DFT results

We ran r2SCAN+rVV10 on AgSn2Se4 in No. 227 and found that its mean Bader charge (Ag) is 0.35 e, its mean Bader charge (Sn) is 1.24 e and its mean Bader charge (Se) is -0.71 e.

When phenacite (beryllium orthosilicate) is calculated with r2SCAN shifted to the HSE06 gap, the refractive index at 589 nm (across c) is 1.63 and the refractive index at 589 nm (along c) is 1.64. Experiment gives Be2SiO4 (R-3) a refractive index of 1.654 (phenacite, single crystal, at 589 nm, in the basal plane) and a refractive index of 1.67 (at 589 nm, along c).

When La3YCo8P8 in No. 123 is calculated with r2SCAN meta-GGA, the nearest neighbours (Co–P) is 2.20 Å, the nearest neighbours (Y–P) is 2.97 Å and the nearest neighbours (La–P) is 3.14 Å.

We ran r2SCAN meta-GGA on BaAgPdF6 in No. 1 and found that its mean spins with what they induce (Pd) is 1 μB.

When ordered W0.25Mo0.75Te0.5Se1.5 in No. 156 is calculated with r2SCAN+rVV10, the mean electron effective mass is 0.78 m_e.

When Hf3Zn3Al in No. 44 is calculated with r2SCAN meta-GGA, the interband ε2 (0.5 eV) is 48, the interband ε2 (0.75 eV) is 36, the interband ε2 (1 eV) is 27, the interband ε2 (1.25 eV) is 20, the interband ε2 (1.5 eV) is 18 and the interband ε2 (2 eV) is 14.

When ordered NaAuSe0.5S0.5 in No. 38 is calculated with r2SCAN meta-GGA, the formation energy is -0.74 eV/atom.

We ran r2SCAN meta-GGA on K2(ClF4)(HF2) in P-1 and found that its calculated least direct gap is 4.29 eV.

We ran r2SCAN meta-GGA on CaMg4Cu in No. 51 and found that its unscreened plasma energy of free electrons is 5.00 eV, its least unscreened plasma energy over polarisations is 3.88 eV, its lowest plasmon is 10.43 eV, its plasmonic quality −ε1/ε2 at 633 nm is 1.3, its sunlight absorbed by an opaque piece is 21 % and its daylight through a 10 nm film is 28 %.

We ran r2SCAN meta-GGA on La3Pt3Al8 in No. 12 and found that its volume is 19.8 Å³/atom.

When K4P4O12·2H2O in No. 2 is calculated with r2SCAN meta-GGA, the electrons per atom (filled shells, K 3p) is 6.0, the band centre from the valence band top (filled shells, K 3p) is -10.45 eV, the electrons per atom (filled shells, H 1s) is 0.4, the band centre from the valence band top (filled shells, H 1s) is -5.87 eV, the electrons per atom (filled shells, P 3p) is 1.2 and the band centre from the valence band top (filled shells, P 3p) is -5.19 eV.

We ran r2SCAN meta-GGA on La2CuPuS5 in Cmc21 and found that its states at the Fermi level is 0.036 per eV per atom.

When Hf4ZnInN2 in P-6m2 is calculated with r2SCAN meta-GGA, the bulk modulus is 156 GPa.

When chromium ditelluride in No. 64 is calculated with r2SCAN+rVV10, the field gradient Vzz (Cr) is -0.42 ×10²¹ V/m², the field gradient's asymmetry (Cr) is 0.78, the quadrupole coupling size (Cr) is 1.51 MHz, the highest NQR line (Cr) is 0.827 MHz, the field gradient Vzz (Te) is -5.83 ×10²¹ V/m² and the field gradient's asymmetry (Te) is 0.01.

We ran r2SCAN+rVV10 on TlHfPS5 in No. 2 and found that its nearest neighbours (P–S) is 1.98 Å, its nearest neighbours (Hf–S) is 2.42 Å and its nearest neighbours (Tl–S) is 3.20 Å.

We ran r2SCAN+rVV10 on Na2YScTe4 in No. 10 and found that its calculated band gap is 1.16 eV.

When Fr2CoF5 in Pmmm is calculated with r2SCAN+U, the formation energy is -2.63 eV/atom.

We ran r2SCAN+rVV10 on C20H17GeN in No. 2 and found that its calculated least direct gap is 4.22 eV.

When SrNi5Sn2 in No. 71 is calculated with r2SCAN meta-GGA, the mean Bader basin volume (Sr) is 17.5 Å³, the mean Bader basin volume (Ni) is 14.7 Å³ and the mean Bader basin volume (Sn) is 21.3 Å³.

We ran r2SCAN meta-GGA on scandium sesquiselenide in No. 163 and found that its volume is 24.7 Å³/atom.

When PtSnSe4 in P2/m is calculated with r2SCAN+rVV10 shifted to the HSE06 gap, the refractive index at 589 nm (at 41° from c) is 3.99, the refractive index at 589 nm (along b) is 4.56 and the refractive index at 589 nm (at 42° from a) is 4.65.

We ran r2SCAN meta-GGA on CsSmMo2O8 in No. 164 and found that its volume is 22.0 Å³/atom.

We ran r2SCAN shifted to the HSE06 gap on Ba2CaF8 in Cm and found that its refractive index at 589 nm (at 56° from c) is 1.51, its refractive index at 589 nm (along b) is 1.59 and its refractive index at 589 nm (at 25° from a) is 2.13.

When SrPd4Ag2 in No. 139 is calculated with r2SCAN meta-GGA, the field gradient Vzz (Sr) is -0.29 ×10²¹ V/m², the field gradient's asymmetry (Sr) is 0.00, the quadrupole coupling size (Sr) is 2.11 MHz, the highest NQR line (Sr) is 0.352 MHz, the field gradient Vzz (Pd) is 4.92 ×10²¹ V/m² and the field gradient's asymmetry (Pd) is 0.81.